Simulation summary

## ZrTi₂NiPd₃As₄ (space group Pm, No. 6)
r2SCAN meta-GGA results
average volume per atom: 16.8 A^3/atom

## MgNiRh4Al2 (space group P4/mmm)
r2SCAN meta-GGA results
average volume per atom: 13.3 A^3/atom

## La₂Zn₃ (space group Fdd2, No. 43)
r2SCAN meta-GGA results
average volume per atom: 23.8 A^3/atom

## L21 YbAu₂In
r2SCAN meta-GGA results
average volume per atom: 20.9 A^3/atom
expt.: volume = 20.18 Å³/atom (diffraction)

## ZrPd₇Sb₂ (space group I4/mmm, No. 139)
r2SCAN meta-GGA results
average volume per atom: 18.0 A^3/atom

## Sr₂NiGa (space group R3m, No. 160)
r²SCAN+rVV10 results
average volume per atom: 31.4 A^3/atom

## PbLuF5 (space group C2/c)
r2SCAN meta-GGA results
average volume per atom: 13.6 A^3/atom

## Sr₄Zn₂In (space group R-3m, No. 166)
r2SCAN meta-GGA results
average volume per atom: 34.9 A^3/atom

## NaCr5Se8 (space group C2/m)
r2SCAN meta-GGA results
average volume per atom: 21.5 A^3/atom

## BiCuGe₂S₆ (space group C2/c, No. 15)
r2SCAN meta-GGA results
average volume per atom: 23.0 A^3/atom

## Sr2CaGeO (space group P4/mmm)
r2SCAN meta-GGA results
average volume per atom: 24.1 A^3/atom

## Fr₅RbF₆ (space group C2/m, No. 12)
r2SCAN meta-GGA results
average volume per atom: 28.1 A^3/atom

## C₂H₇BaO₈P (space group P2₁/c, No. 14)
r²SCAN+rVV10 results
average volume per atom: 10.2 A^3/atom
expt.: volume = 10.58 Å³/atom (293 K, diffraction)

## NiV(PO₄)₂ (space group P2₁/m, No. 11)
r²SCAN+U results
average volume per atom: 11.1 A^3/atom

## Cs₃K₃CaI₈ (space group R-3m, No. 166)
r²SCAN+rVV10 results
average volume per atom: 51.0 A^3/atom

## TaMo5 (space group P4/mmm)
r2SCAN meta-GGA results
average volume per atom: 16.0 A^3/atom